| formula | symmetry | case | experiment | functional | remark | result |
|---|---|---|---|---|---|---|
| GdV2O4 | Pnma, #62 | - | - | r²SCAN | - | B_0 191 GPa |
| MnRh4Zn3 | Pmmm, #47 | - | - | r²SCAN | - | ΔE_f -0.4 eV per atom |
| CaMg5P4 | P-3m1, #164 | - | - | PBEsol, with the gap widened to HSE06's | - | optical dielectric constant ε_∞ with the gap opened to match HSE06 7.7; static dielectric constant with the band gap corrected to the HSE06 value 18.4 |
| Ti4WIr3 | I4/mmm, #139 | (116) face | - | r²SCAN | - | workfunction 4.2 eV |
| Co2V2O7 | P21/c, #14 | - | - | r²SCAN | - | largest atom-resolved magnetic moment 2.50 μ_B; magnetization 0.00 T; magnetic energy difference ΔE = E_other − E_FM (lowest-energy other order) -6 meV per magnetic atom |
| Cu2InAlSe4 | I-4 | - | - | r²SCAN | - | maximum directional lattice thermal conductivity at room temperature from the Boltzmann transport equation with r2SCAN 5.28 W/mK |
| ordered InSe0.75S0.25 | P63mc, #186 | - | - | r²SCAN | - | B_0 20 GPa |
| Mg3NiO4 | Pm-3m, #221 | - | - | r2SCAN+DMFT at 600 K with no U on the anions | - | optical absorption edge of the insulator at α = 5 μm⁻¹ from dynamical mean-field theory 4.7 eV; solar-weighted absorptance of the 200-nm-thick insulator film from dynamical mean-field theory 0.00 %; DMFT absorption coefficient at 633 nm 0.0 per μm; R(633 nm) from DMFT 9 %; paramagnetic band gap in the DMFT optical calculation 3.5 eV |
| Ta4MoFe | P-3m1 | - | - | r²SCAN | - | ΔE_f 0.1 eV per atom |
| Sr(SH)I | P63mc, #186 | - | - | r2SCAN+rVV10 | - | shear modulus 8 GPa; E 22 GPa |
| ZnAlSbTe | Pmn21, #31 | - | - | r2SCANh | - | low-frequency dielectric constant 11 |
| Heusler Co2FeSn | Fm-3m, #225 | - | Co2FeSn (Fm-3m): saturation moment per atom 1.295 μB (film, 5 K, magnetometry) | r²SCAN | - | largest atom-resolved magnetic moment 3.19 μ_B; magnetization 1.32 T; absolute DOS spin polarization at E_F 100 %; magnetic energy difference ΔE = E_other − E_FM (lowest-energy other order) 153 meV per magnetic atom |
| Ag2MgSiSe4 | I-42m, #121 | - | - | r2SCAN+rVV10 | - | ΔE_f -0.6 eV per atom |
| Ta4MoMn | P4/mmm, #123 | (103) face, non-spin-polarized | - | r²SCAN | - | E_surf 2.8 J/m² |
| ordered Hg0.75Cd0.25Te | P-43m, #215 | - | - | HSE | - | computed E_g (direct) 0.27 eV |
| chalcopyrite LiGaTe2 | I-42d, #122 | - | - | r2SCAN+rVV10 | - | ΔE_f -0.7 eV per atom |
| Sr2SnBi2 | Cmc21 | (010) surface | - | LDA | - | E_surf 0.5 J/m² |
| MoTeSe | P-3m1, #164 | - | - | Boltzmann equation in r2SCAN+rVV10 | relaxed again to a volume 11% larger than its try's | Wigner coherence term as a fraction of the total lattice thermal conductivity at room temperature (r2SCAN, Boltzmann transport) 0.13 %; κ_ph anisotropy ratio (max/min, 300 K, r2SCAN-BTE) 15.84; lattice thermal conductivity along the least conductive direction at room temperature (dispersion-corrected r2SCAN) 2.00 W/mK; mean phonon Γ/ω (r2SCAN+vdW, 300 K) 0.4 %; r2SCAN BTE lattice thermal conductivity at room temperature, averaged over x, y and z 21.83 W/mK |
| ordered Mg0.5Hg0.5Se | P-4m2, #115 | - | - | ensemble Monte Carlo (on r2SCAN's valleys corrected by HSE06) | - | relative decrease in electron velocity between the peak-velocity field and twice that field 26 %; electron v_d,max 1.67 10⁷ cm/s; field required for 90% of maximum electron velocity 27 kV/cm; Monte Carlo electron mobility along the field 550 cm² V⁻¹ s⁻¹; electron peak-velocity field 35 kV/cm; average energy per electron in an electric field of 100 kV/cm 1.056 eV |
| tetragonal ZrF4 | - | - | - | r²SCAN | - | shear modulus 58 GPa; E 148 GPa |
| LaVN3 | P1, #1 | temperature: 900, carriers: electrons, doping: 19 | - | r²SCAN | - | electron mobility μ_e at 900 K along the second-highest-mobility axis (AMSET) 2 cm² V⁻¹ s⁻¹; relative contribution of polar optical phonons to electron scattering in the pure crystal at 900 K 90 %; electron POP scattering rate at 900 K (undoped crystal) 383.7 per ps; AMSET-calculated mobility at 900 K for an electron concentration of 10¹⁹ cm⁻³ 2 cm² V⁻¹ s⁻¹; σ (AMSET, n_e = 10¹⁹ cm⁻³, T = 900 K) 3 S/cm; n-type PF_max at 900 K (AMSET, best axis) 14.4 μW/(cm K²) |
| LiNbO3-type ZnSnO3 | R3c, #161 | - | - | Meep, on r2SCAN with the gap of HSE06 | - | flat-lens zone efficiency η under 532 nm illumination 26.9 % |
| NbI2Br2 | Immm, #71 | (011) face | - | r2SCAN+rVV10 | - | ionisation energy 6.2 eV |
| Ba3CrO6 | Cmc21, #36 | - | - | r2SCAN+U | - | net magnetic moment μ 0.0 μ_B/atom |